{"formula": "rhombohedral SrNi4O8", "sg": "R-3m", "case": "(0001) facet, slab: large", "xc": "the study of adsorption in HSE06+D4 (starting from r2SCAN's structures)", "H2O adsorption energy (HSE06+D4) [eV]": -1.48}
{"formula": "gamma2-Mn5Al8", "sg": "R3m", "xc": "r²SCAN", "bulk elastic modulus [GPa]": 87}
{"formula": "orthorhombic ZrSnO4", "sg": "Cmmm", "xc": "r2SCAN for the defects, against the other code's G0W0 band edges", "p-type pinning level above the G0W0 valence band edge [eV]": 1.23, "depth of the n-type pinning level below the G₀W₀ quasiparticle CBM [eV]": -0.43}
{"formula": "orthorhombic K2ZrO3", "sg": "Pnma", "measured": "volume 18.20 Å³/atom (diffraction)", "xc": "r2SCAN+rVV10", "volume [Å^3/atom]": 17.5}
{"formula": "rhombohedral TmBiTe3", "sg": "R-3m", "xc": "r2SCAN+U+rVV10", "remark": "4f moments left out", "total magnetic moment per atom [μB per atom]": 0.00}
{"formula": "monoclinic Cu2ZnGeTe3S", "sg": "Cm", "xc": "r²SCAN", "mass density [g/cm3]": 5.69, "cohesive energy per atom [eV per atom]": 3.15}
{"formula": "tetragonal RuZn8Si7Sb16", "sg": "I-4", "case": "(105) facet", "xc": "r²SCAN", "remark": "may be polar", "surface formation energy [J m⁻²]": 0.64}
{"formula": "tetragonal Sr2GeO4", "sg": "I4/mmm", "xc": "r2SCAN+U", "formation energy from the elements [eV per atom]": -2.75}